natalyite (NaVSi2O6) by LAK -> cell parameter a 9.683 Å, unit cell dimension b 8.739 Å, c 5.322 Å, ∠(a, c) 106.89 deg; vs experiment: a = 9.634, b = 8.741, c = 5.296 Å (on the paper's own axes)
B2 LaMg [Pm-3m, #221] by revPBE+D3 -> V/N 29.3 A^3/atom; vs experiment: volume 31.17 Å³/atom (diffraction)